DFT results

[DFT (r2SCAN)] MgSiO3 [Imm2]: mean atomic volume = 8.6 Å^3/atom; vs measured: MgSiO3 (Pbca): volume 10.41 Å³/atom (diffraction)